Simulation summary

scandium niobate in P-4m2 was studied in SCAN, where its calculated band gap equals 2.3 eV. Measurements on ScNbO4 (monoclinic wolframite-type, P2/c) find a band gap of 4.8 eV (powder, UV-vis diffuse reflectance).